| formula | space group | case | theory | result | measured |
|---|---|---|---|---|---|
| AlInSc₄N₆ | C2/m | -1% uniaxial strain parallel to [001] | DFT-r2SCAN | average volume per atom 11 Å^3/atom | - |
| YScGaN3 | Imm2 | - | SevenNet-l3i5 (machine-learned potential) | lowest q = 0 optical phonon frequency ν_opt (minus sign if imaginary) -153.5 cm⁻¹ | - |
| 2H-SiC | P63mc | - | DFT (LDA) | average volume per atom 10 Å^3/atom | volume 10.34 Å³/atom (diffraction) |
| Y₂Ca₂CSb₂ | P-6m2 | using the Ca₂Y₂CAs₂ cell parameters | DFT-PBEsol | mean NN distance 2.635 angstrom; mean distance between the antimony site and the 6 closest atoms 2.969 angstrom | - |